First-principles data

With r2SCAN+SOC, we obtain for murdochite-type Mg6MnO8 a computed width of the largest electronic gap close to EF of 3.086 eV and a computed energy separation between the highest filled and lowest empty states of 3.086 eV.
With PBEsol+DMFT, we obtain for Ta2NbSi2 (P4/mbm) a computed bandgap energy of 0.00 eV.
With HSE12, we obtain for Sc2HfP2(1 0 1) surface (P4/mbm) (film thickness 12.7 Å) a density of electronic states g(E) within roughly 0.2 eV on either side of the Fermi level of 0.473 states/eV per atom.
With HSE06, we obtain for a neutral Au_{Zn} center in CaAu6Zn6 (P6/mmm) (39-atom cell, chemical potentials of the pure elements) (remark: doubtful: it includes the strain energy of another functional's geometry) a formation energy of 0.36 eV.
Calculations on chalcopyrite MgSiAs2 (I-42d) with HSE06 yield a computed width of the largest electronic gap close to EF of 1.894 eV and a computed energy separation between the highest filled and lowest empty states of 1.894 eV. When it is measured, the optical gap is 1.83 eV (at an unstated temperature).
With r²SCAN, we obtain for WPd4Au(1 1 0) surface (Pmmm) (film thickness 9.1 Å) a work function φ of 5.01 eV.
Calculations on GeScBiTe4 (I-4m2) with HSE06 yield a computed bandgap energy of 0.00 eV.
Calculations on a neutral Vac_{N} center in GaAlNSb (Cc) (40-atom cell, chemical potentials of the pure elements) with MACE-MPA-0+D3(BJ) (machine-learned potential) yield a formation energy of 1.34 eV.
With LDA, we obtain for SrBe2P2(1 0 1) surface (I4/mmm) (film thickness 10.5 Å) (remark: doubtful: it includes the strain energy of another functional's geometry) a surface formation energy of 0.89 J m⁻².
With GGA-PBEsol, we obtain for SrGa6 (P4/nbm) a frequency of the lowest Γ-point optical mode (negative values denote imaginary frequencies) of -48.10 cm⁻¹.
With GAM, we obtain for La2FeGe4 (Amm2) a density of electronic states g(E) within roughly 0.4 eV on either side of the Fermi level of 0.653 states/eV per atom, a spin polarization P close to the Fermi level of -22.13 % and a max. atomic spin moment ms of 2.007 Bohr magnetons.
With optB86b-vdW, we obtain for Mg6In2N(1 1 1) surface (Fm-3m) (film thickness 20.4 Å) a density of electronic states g(E) within roughly 0.2 eV on either side of the Fermi level of 0.416 states/eV per atom.
With LAK, we obtain for AlBN2(1 0 0) surface (P-4m2) (film thickness 7.0 Å) an electron affinity of 3.08 eV.
Calculations on Mg3Y3CuGe2(10-10) surface (P-62m) (film thickness 18.6 Å) with WC (remark: doubtful: it includes the strain energy of another functional's geometry) yield a surface formation energy of 1.42 J m⁻².
With r²SCAN, we obtain for Hf6MnZn5 (Immm) a density of electronic states g(E) within roughly 0.4 eV on either side of the Fermi level of 0.430 states/eV per atom.
With r²SCAN, we obtain for a Ga_{Zn} center (site 5 of 5) in CdZn5Se4Te2 (Cm) (sublattice concentration 1/15) (remark: doubtful) a ΔE_sub of 1.31 eV.
With r²SCAN, we obtain for a neutral Pt vacancy (site 4 of 4) in Mn3Pt5 (P2/m) (32-atom cell, Mn-rich) a formation energy of 0.93 eV.
With LDA, we obtain for a thin (100)-oriented layer of YbCuSb2 (thickness: approx. 13 Å) a density of electronic states g(E) within roughly 0.2 eV on either side of the Fermi level of 0.488 states/eV per atom.
Calculations on Hf4GeC2P (P-6m2) with PET-OMat-S (machine-learned potential) yield an elastic stiffness constant C44 of 134.0 GPa, a Hill-averaged Poisson ratio of 0.230, a longitudinal wave speed cL in a polycrystal of 5.239 km/s, a transverse wave speed cT in a polycrystalline solid of 3.101 km/s and a Debye temperature from elastic constants of 409.2 K.
Calculations on Co4Pt3Ni (Immm) with HSE06 yield a computed bandgap energy of 0.00 eV.
With SevenNet-0+D3(BJ) (machine-learned potential), we obtain for a neutral O_{i} center in SrHfP2O8 (C2/m) (36-atom cell, chemical potentials of the pure elements) a formation energy of 1.98 eV.
With r2SCAN+D3(BJ)-ATM, we obtain for Zn substituting for Al in Cu2AlBS4 (I-4) (1 in 4) a ΔE_sub of 1.40 eV.
With r²SCAN, we obtain for a neutral S_{i} center in Mg2OS (Pmmn) (32-atom cell, chemical potentials of the pure elements) a formation energy of 2.64 eV.
With HSE06+BSE, we obtain for ordered Ba0.5Sr0.5GaF5 (C2) a lowest direct exciton binding energy of 2.119 eV, an energy of the lowest optically active exciton of 6.448 eV and a refractive index at λ = 589 nm from the Bethe–Salpeter equation of 1.484.